Simulation summary

## Sc$_5$In$_2$N$_7$ [C2/m], under biaxial strain of -2.25% in the (001) plane
PW91 results
remark: doubtful
direction-averaged hole mass m$_h$ (harmonic mean): 0.509 m_e

## TbCrSi$_3$ [Cmmm]
PBE results
E$_f$: -0.29 eV/atom

## InTaS$_2$Se$_2$ [Pm], under biaxial strain of -0.5% in the (100) plane
LDA results
E(ε) − E(0): -0.007 meV per atom
⟨σ$_∥$⟩ (tension positive): 0.167 GPa

## InAlP$_2$ [R3m]
PBE results
theoretical energy band gap: 1.20 eV
measured: Al0.5In0.5P (alloy, F-43m): smallest direct gap = 2.69 eV (film, 5 K)

## IrCo$_2$Ag [P4/mmm]
PET-OMat-S (machine-learned potential) results
Voigt–Reuss–Hill shear modulus: 68.73 GPa
polycrystalline Young's modulus (Hill): 182.4 GPa
stiffness matrix element C11: 246.2 GPa
stiffness matrix element C12: 132.5 GPa
stiffness matrix element C13: 153.0 GPa
stiffness matrix element C33: 210.0 GPa

## MgCr$_2$O$_4$ [I4$_1$/amd], under biaxial strain of +2% in the (001) plane
mBJ results
net magnetization: 0.00 μB/atom

## MgZn$_4$O$_5$ [Imm2]
PBEsol results
average electron effective mass: 0.18 m_e

## InGaPAs [Pmm2], under biaxial strain of +1.5% in the (001) plane
LDA results
atomic volume: 23.8 Å3/atom

## Co$_3$Ni$_3$Sn$_4$S$_4$ [Cm], under biaxial strain of +0.8% in the (001) plane
r2SCAN results
theoretical energy band gap: 0.00 eV

## SrRuO3 [I4/mcm]
rev-vdW-DF2 results
electronic DOS in a window of about ±0.2 eV centered on the Fermi energy: 0.513 states/eV per atom
spin polarization near the Fermi level: -25.40 %
largest local spin magnetic moment μ$_{spin}$: 1.227 μ_B
measured: SrRuO3 (Pnma): ordered moment = 1.4 μB (for Ru, neutron powder diffraction)

## Si$_2$CGe [P3m1]
PBE results
atomic volume: 15.6 Å3/atom

## In$_2$Al$_2$GaN$_5$ [C2]
PBE results
average electron effective mass: 0.16 m_e

## IrMn [Cmmm]
PBEsol results
remark: not the ground state
net magnetization: 1.70 μB/atom

## Cs$_3$BiSbCl$_9$ [P3m1]
PBE results
atomic volume: 36.5 Å3/atom

## Fe3Ni [Fm-3m], at 12 GPa
CHGNet 0.3.0 (machine-learned potential) results
atomic volume: 10.4 Å3/atom

## Pd$_2$GeSi [Pmn2$_1$], +3% [010] uniaxial strain
LDA results
electronic DOS in a window of about ±0.2 eV centered on the Fermi energy: 0.256 states/eV per atom

## BaZnAsF [P4/nmm]
PET-MAD-S 1.6+D3(BJ) (machine-learned potential) results
atomic volume: 21.1 Å3/atom

## LaLuN$_2$ [P4/mmm]
AM05 results
atomic volume: 15.9 Å3/atom

## In$_2$AlSb$_2$As [P3m1]
PET-OMat-S (machine-learned potential) results
atomic volume: 32.0 Å3/atom

## Si3Ge2Sn [Imm2], -0.5% biaxial strain in the (001) plane
PBE results
atomic volume: 23.7 Å3/atom

## PbSe [I4/mmm]
r²SCAN+rVV10 results
atomic volume: 29.0 Å3/atom
measured: PbSe (Fm-3m): volume = 28.67 Å³/atom (298 K, diffraction)

## HgGe$_4$S$_5$ [I4/mmm]
PBEsol results
electronic DOS in a window of about ±0.2 eV centered on the Fermi energy: 0.160 states/eV per atom

## cubic K$_3$Bi, +2% [110] uniaxial strain
GW (G0W0@PBE) results
theoretical energy band gap: 0.62 eV

## ZnSiN2 [P-6m2]
rVV10 results
remark: without LO-TO splitting
top zone-centre optical mode: 680 1/cm